First-principles data

TaGe (space group #198), (110) slab
functional: the study of adsorption in HSE06+D4 (starting from r²SCAN's structures)
adsorption energy of H by HSE06+D4: -1.07 eV
adsorption energy of Cl by HSE06+D4: -2.31 eV
adsorption energy of H less that of Cl by HSE06+D4: 1.24 eV

YV6S8 (space group #10)
functional: r2SCAN meta-GGA
density: 4.09 g/cm³
cohesive energy: 5.17 eV/atom

Y5W4Mo2O26 (space group #2)
functional: r²SCAN+U
bulk modulus: 73 GPa

BSe (space group #194)
functional: HSE06+D3
volume: 15.4 Å³ per atom

Y2MgSiO6 (space group P21/c)
functional: r²SCAN0
computed band gap: 8.64 eV

Li4BaSrCaSi2N6 (space group #5)
functional: r2SCAN meta-GGA
formation energy: -1.04 eV per atom

Hf2Co (space group #227), compare: mixture
functional: RPBE against the same mixture relaxed again
energy in RPBE above the mixture of its competing phases: -14 meV per atom

Hf3TiGe7TcF32 (space group P1)
functional: HSE06 hybrid DFT
computed band gap: 2.86 eV

Co3NiPt4 (space group P4mm), (111) surface
functional: r2SCAN meta-GGA
surface energy: 2.04 J/m²

Cu5Hg2BeGe2Te10 (space group C2)
functional: r2SCAN meta-GGA
formation energy: -0.16 eV per atom

Na2SrV4O12 (space group #125), neutral strontium vacancy (Vac_Sr), Sr-rich growth conditions
functional: r2SCAN meta-GGA
formation energy: 12.85 eV

BiTe (space group P-3m1)
functional: DFT (PBEsol)
bulk modulus: 38 GPa

LiNb12C9O6 (space group #12)
functional: r2SCAN meta-GGA
formation energy: -1.29 eV per atom

BaY2SiO3N2 (space group Fmmm)
functional: an estimate of Ce³⁺'s light (PBEsol ΔSCF and a learned potential's force constants, scaled to measurement)
estimated energy of Ce³⁺'s 5d-4f emission: 1.97 eV

Y2Cu8InSn (space group #115), (100) slab
functional: r2SCAN meta-GGA
surface energy: 1.23 J/m²

LaAg13Al12O26 (space group #2)
functional: r2SCAN meta-GGA
net magnetic moment: 0.00 μB per atom

CsIr2O6 (space group #227), neutral oxygen vacancy (VO)
functional: r2SCAN meta-GGA
change of the net moment by a vacancy: 0.00 μB

Ti19N21 (space group #8)
functional: r2SCAN meta-GGA
net magnetic moment: 0.00 μB per atom

SrLuGaSiO6 (space group #14)
functional: r2SCAN meta-GGA
shear modulus: 58 GPa
Young's modulus: 149 GPa

Co3Ga3Ge (space group #166)
functional: r2SCAN meta-GGA
largest atomic moment: 0.60 μB
magnetisation: 0.21 T
size of the spin polarisation at Fermi level: 22 %
lead of parallel spins over the best other order: 12 meV per magnetic atom

BaIrAs3 (space group I4mm)
functional: r2SCAN meta-GGA
shear modulus: 48 GPa
Young's modulus: 124 GPa

LiTa5Os4 (space group #12), (001) slab
functional: r2SCAN meta-GGA
work function: 3.98 eV

Pd6InBi11 (space group Pmm2), (031) surface
functional: RPBE
adsorption energy of COOH by RPBE: 0.06 eV
adsorption energy of HCOO by RPBE: -0.77 eV
adsorption energy of COOH less that of HCOO by RPBE: 0.84 eV

Ca2CuAl2Si3 (space group #156)
functional: r2SCAN meta-GGA
formation energy: -0.37 eV per atom

Si3N4 (space group C2/m)
functional: HSE06 hybrid DFT
computed least direct gap: 5.17 eV
lab value: Si3N4 (γ, spinel, Fd-3m): band gap 5.05 eV (direct)

Hf15PtGe16 (space group Cm)
functional: r2SCAN meta-GGA
volume: 18.3 Å³ per atom

Ca2N (space group #227)
functional: r²SCAN+rVV10
net magnetic moment: 0.00 μB per atom

K3Bi2(AsO4)3 (space group C2/c)
functional: r2SCAN meta-GGA
bulk modulus: 48 GPa

Ta9O21(AsO4) (space group #82), neutral oxygen vacancy (VO), O-rich growth conditions
functional: r2SCAN meta-GGA
formation energy: 2.47 eV

Mg7FeO8 (space group Fm-3m)
functional: r²SCAN+U
computed band gap: 3.15 eV

NaReO3 (space group #11)
functional: HSE06 hybrid DFT
computed least direct gap: 1.05 eV
density: 7.72 g/cm³
energy above competing phases: 77 meV/atom

KPb12MoS14 (space group #148), (02-21) slab
functional: r²SCAN+rVV10
surface energy: 0.47 J/m²